{"formula": "strontium chromium iron oxide Sr4CrFeO6", "sg": "C2/m", "case": "uniaxially strained by +1.6% along [001], zero transverse strain", "xc": "HSE06 hybrid DFT", "computed band gap [eV]": 1.86}
{"formula": "Sc2SeTe2", "sg": "R3m", "case": "+2.4% biaxial strain parallel to (0001)", "xc": "rev-vdW-DF2", "computed band gap [eV]": 0.45}
{"formula": "beryllium calcium telluride BeCaTe2", "sg": "I-42d", "xc": "WC", "computed band gap [eV]": 1.73}
{"formula": "Sr4Bi2S", "sg": "I4/mmm", "xc": "PBEsol+D3", "computed band gap [eV]": 0.33}
{"formula": "SrCaPd2CuGe3", "sg": "P1", "xc": "HSE06 hybrid DFT", "computed band gap [eV]": 0.00}
{"formula": "Y6N5F", "sg": "C2/m", "xc": "rMS-RPBEl", "computed band gap [eV]": 0.00}
{"formula": "BaLaNiSbO6", "sg": "Cm", "xc": "HSE06 hybrid DFT", "computed band gap [eV]": 4.06}
{"formula": "SnTeS4", "sg": "P2/m", "xc": "GW (G0W0 from r2SCAN)", "computed band gap [eV]": 1.37}
{"formula": "silver thallium niobium oxide Ag2TlNbO4", "sg": "I-42m", "xc": "evGW@r2SCAN", "computed band gap [eV]": 3.81}
{"formula": "MnRh2Ga4", "sg": "P4/mmm", "xc": "r2SCAN meta-GGA", "computed band gap [eV]": 0.00}
{"formula": "barium tungsten oxide Ba2WO5", "sg": "Pnma", "case": "+1% biaxial strain parallel to (001)", "xc": "HSE06 hybrid DFT", "computed band gap [eV]": 4.30, "experiment": "unstrained Ba2WO5 (Pnma): band gap = 3.9 eV (powder, UV-vis diffuse reflectance)"}
{"formula": "Zr3Se", "sg": "Cmcm", "xc": "HSE06 hybrid DFT", "computed band gap [eV]": 0.00}
{"formula": "ZnSb2O6 (zinc antimonate)", "sg": "C2/m", "xc": "DSH", "computed band gap [eV]": 3.37, "experiment": "ZnSb2O6 (tri-rutile, P42/mnm): band gap = 3.38 eV (single crystal, optical absorption)"}
{"formula": "Ba2CoZnO2S2", "sg": "P3m1", "case": "at the lattice parameters of Sr2CoZnO2S2", "xc": "B3PW91", "computed band gap [eV]": 2.90}
{"formula": "S (elemental sulfur)", "sg": "P3221", "case": "(11-20) plane strained biaxially by +4.5%, remaining dimensions unchanged", "xc": "GW (G0W0 from r2SCAN)", "computed band gap [eV]": 3.66, "experiment": "unstrained S (Fddd): band gap = 2.5 eV"}
{"formula": "Ti-Zn-Ga compound Ti6ZnGa", "sg": "Pm-3", "case": "+4.5% biaxial strain parallel to (001)", "xc": "GGA-PBEsol", "computed band gap [eV]": 0.00}